Simulation summary

Task: estimate the DFT (PBEsol) result for the tetragonal Sc2Ni2Sn(100) surface [P4/mbm, #127] (7.0 Å thick film).
Answer: γ_surf 1.64 J m⁻²

Task: estimate the PW91 result for a (10-10) surface slab of AuCdSn2 (film thickness ~12 Å, plane indexed on the ordered lattice, Si replacing the outermost Sn atoms).
Answer: workfunction 4.45 eV

Q: What does PW91 give for the trigonal ZrV2CN2(11-20) surface [P3m1, #156] (9.1 Å thick film)?
A: The workfunction is 3.11 eV.

Task: estimate the DFT (PBE) result for the (100) surface of NbMo [Cmmm] (8.1 Å film).
Answer: γ_surf 2.97 J m⁻²

Q: What does DFT (r2SCAN) give for a Si dopant on a P site (next to 4 Ga) in tetragonal ordered Ga0.75Al0.25P [P-4m2, #115] (site fraction 1/16)?
A: The ΔE_sub is 2.04 eV.

Q: What does PW91 give for Ni2CuZn3 [P4/mmm]?
A: The near-Fermi-level density of states (DOS, window half-width ≈ 0.2 eV) is 0.352 states/eV per atom.

Q: What does DFT (r2SCAN) give for a Zn dopant on a Ga site (3-fold site) in trigonal Ga3Al3N3As2P [P31m, #157] (site fraction 1/9)?
A: The near-Fermi-level density of states (DOS, window half-width ≈ 0.4 eV) is 0.123 states/eV per atom.

Q: What does DFT (PBEsol) give for an As dopant on a P site in monoclinic Al3PSb2 [Cm, #8] (site fraction 1/5)?
A: The lattice parameter a is 7.267 Å, the cell length b is 12.62 Å, the lattice parameter c is 4.199 Å, the ⟨d_NN⟩ (dopant site, 4-fold coordination) is 2.486 Å and the atomic volume change ΔΩ/Ω_0 is 0.785 %.

Task: estimate the HSE06@PBE result for the cotunnite-type PbF2(010) surface (3.9 Å thick film).
Answer: valence band maximum below the vacuum level 7.85 eV

Q: What does MACE-MPA-0 (machine-learned potential) give for the (001) surface of InNbO4 [P2/c] (7.7 Å film)?
A: The γ_surf is 1.11 J m⁻².

Q: What does PBEsol+D3 give for neutral As on the Ga site (site 3 of 3) in orthorhombic Ga3AlAs2Sb2 [Pmm2, #25] (32-atom supercell, referenced to the pure elements) (remark: doubtful: it includes the strain energy of another functional's geometry)?
A: The ΔE_f is 1.39 eV.

Task: estimate the optB88-vdW result for a neutral Si vacancy defect (site 4 of 5) in triclinic SnGeCSi5 [P1, #1] (32-atom supercell, referenced to the pure elements) (remark: doubtful: it includes the strain energy of another functional's geometry).
Answer: ΔE_f -0.02 eV

Q: What does DFT (PBEsol) give for the ilmenite-type CoTiO3(0001) surface (4.6 Å thick film)?
A: The γ_surf is 0.74 J m⁻².

Task: estimate the DFT (PBE) result for tetragonal KLaTi2O6 [P4/mmm, #123].
Answer: calculated maximum gap around the Fermi energy 1.840 eV and calculated HOMO-LUMO gap 1.840 eV

Q: What does DFT (r2SCAN) give for TaNbN2 [Pmm2] (remark: doubtful: it includes the strain energy of another functional's geometry)?
A: The formation energy is -1.30 eV/atom.

Task: estimate the DFT (PBEsol) result for rhombohedral ordered PbS0.5Te0.5 [R-3m, #166].
Answer: lattice parameter a 4.363 Å, lattice parameter c 21.32 Å, mass density 8.137 g/cm3, average nearest-neighbour interatomic distance 3.032 Å and avg. distance from S to its 6 NNs 2.978 Å

Task: estimate the PBE0@PBE result for hexagonal NaSnP [P63mc, #186].
Answer: calculated energy gap 1.69 eV
In the lab, it shows a band gap of 0.95 eV (powder, diffuse reflectance).

Q: What does r2SCAN+rVV10 give for a neutral O vacancy (site 4 of 4) in MnFeV2O7 [C2] (33-atom cell, from the pure elements) (remark: doubtful: it includes the strain energy of another functional's geometry)?
A: The ΔE_f is 4.54 eV.

Task: estimate the DFT (LDA) result for the (110) surface of NbP [I41md] (5.8 Å film).
Answer: average nearest-neighbour interatomic distance 2.441 Å, slab thickness between the outermost nuclei 4.731 Å and min. internuclear distance 2.353 Å

Q: What does PBE+D3(BJ) give for trigonal LiGaS2 [P-3m1, #164]?
A: The calculated smallest direct gap is 2.167 eV.
Experiment gives LiGaS2 (orthorhombic Pna21) a band gap of 4.15 eV (single crystal, optical absorption).

Q: What does revPBE give for the (110) surface of TiNbSi4 [F222] (8.3 Å film) (remark: doubtful: it includes the strain energy of another functional's geometry)?
A: The γ_surf is 2.22 J m⁻².

Task: estimate the vdW-DF-cx result for the TiO2-B(100) surface (17.5 Å thick film) (remark: doubtful: a label or description may not fit the structure that was computed).
Answer: E_vac − E_CBM 4.18 eV
Experimentally, TiO2 (phase not stated) has an electron affinity of 4.2 eV (approximate, solar cell photoanode).

Task: estimate the DFT (PBEsol) result for orthorhombic PdNiSi2 [Pmn21, #31].
Answer: mean atomic volume 13.3 A^3/atom

Q: What does HSE06@PBE give for β-TaNO [P21/c, #14]?
A: The calculated energy gap is 3.29 eV.
In experiments on TaNO (P21/c), the band gap is 2.4 eV (powder, metal-loaded photocatalyst).

Q: What does DFT (LDA) give for tetragonal MnGaSn [P4/nmm, #129]?
A: The near-Fermi-level density of states (DOS, window half-width ≈ 0.2 eV) is 0.737 states/eV per atom, the electron spin polarization in an energy window around E_F is -63.64 % and the largest atomic spin magnetic moment is 1.610 μ_B.

Task: estimate the RPBE result for zinc-blende CdTe [F-43m, #216].
Answer: polycrystalline P-wave velocity 2.836 km/s, polycrystalline transverse sound velocity 1.483 km/s and Debye temperature from elastic constants 146.8 K
In experiments on it, the longitudinal speed of sound is 3.4 km/s (zincblende, 300 K), the transverse speed of sound is 1.7 km/s (zincblende, 300 K) and the Debye temperature is 158 K (from elastic constants, from measured elastic constants).

Task: estimate the DFT (PBE) result for Nb substituting for Ge in HfGeO4 [I41/a] (1 in 4).
Answer: lattice parameter a 4.963 Å, lattice parameter c 10.59 Å, ⟨d_NN⟩ (dopant site, 4-fold coordination) 1.951 Å and atomic volume change ΔΩ/Ω_0 2.081 %

Task: estimate the PET-OMAD-S (machine-learned potential) result for a neutral C vacancy defect (next to 3 Mo and 3 W) in hexagonal W2MoC3 [P-6m2, #187] (24-atom supercell, referenced to the pure elements).
Answer: ΔE_f 2.15 eV

Task: estimate the DFT (LDA) result for Pb substituting for Au in AuCuO [Cmme] (1 in 8).
Answer: lattice parameter c 4.295 Å and ⟨d_NN⟩ (dopant site, 2-fold coordination) 2.391 Å

Task: estimate the DFT (r2SCAN) result for the tetragonal BaCu2As2(101) surface [I4/mmm, #139] (3.9 Å thick film) (remark: doubtful).
Answer: workfunction 4.53 eV

Task: estimate the DFT (r2SCAN) result for a (111) film of Al (about 9 Å thick).
Answer: calculated energy gap 0.00 eV

Q: What does PBEsol+D3 give for a neutral La vacancy defect (next to 2 Bi and 4 Sb) in cubic La4BiSb3 [Pm-3m, #221] (32-atom supercell, referenced to the pure elements) (remark: doubtful: it includes the strain energy of another functional's geometry)?
A: The ΔE_f is 5.69 eV.